DFT results

Compound	Symmetry	Functional	Result	lab value
LiEu4(CN2)3I3	P63/mmc	r2SCAN shifted to the HSE06 gap	refractive index at 589 nm (across c) 2.26; refractive index at 589 nm (along c) 2.14	-
triclinic P$_{5}$N$_{5}$Br$_{10}$	P$\bar{1}$	r2SCAN+rVV10	mean Bader charge (P) 2.76 e; mean Bader charge (N) -2.12 e; mean Bader charge (Br) -0.32 e	-
tetragonal LaHfRh$_{2}$	P4/mmm	r²SCAN	electrons per atom (filled shells, La 5d) 2.3; band centre from the Fermi level (filled shells, La 5d) -2.23 eV; electrons per atom (filled shells, La 4f) 0.2; band centre from the Fermi level (filled shells, La 4f) -1.76 eV; electrons per atom (filled shells, Hf 5d) 2.8; band centre from the Fermi level (filled shells, Hf 5d) -3.15 eV	-
monoclinic AgRhBr$_{4}$	C2/m	r2SCAN+rVV10	volume 25.2 Å³/atom	-
monoclinic C$_{4}$H$_{10}$Cl$_{2}$N$_{6}$O$_{4}$Zn	P2$_{1}$/c	r2SCAN+rVV10	volume 9.9 Å³/atom	volume 10.23 Å³/atom (diffraction)
rhombohedral ScSb$_{3}$Te$_{6}$	R$\bar{3}$m	r2SCAN+rVV10	electron effective mass 0.58 m_e	-
tetragonal TaPt$_{2}$Zn	P4/mmm	r²SCAN	states at the Fermi level 0.32 per eV per atom	-
tetragonal Y$_{2}$Ni$_{3}$AgSi$_{4}$	P$\bar{4}$m2	r²SCAN	colour CIELAB (L*) 73; colour CIELAB (a*) 3; colour CIELAB (b*) 0.00; colour CIELAB (C*) 3	-
rhombohedral Ta$_{6}$NbCo$_{6}$	R$\bar{3}$m	r²SCAN	resistivity times mean free path along worst axis 19.1 ×10⁻¹⁶ Ω m²; spin polarisation of current -5 %	-
Y2Rh2Zn3	C2/m	r²SCAN	absorption of a small sphere in water (400 to 700 nm) 19 μm²/μm³; absorption of a small sphere in water (700 to 1350 nm) 5.2 μm²/μm³	-
cubic LiMgIrH$_{6}$	P$\bar{4}$3m	HSE06	calculated band gap 4.58 eV	-
monoclinic Cs$_{3}$GaS$_{3}$	C2/m	r2SCAN+rVV10	nearest neighbours (Ga–S) 2.25 Å; nearest neighbours (Cs–S) 3.38 Å	-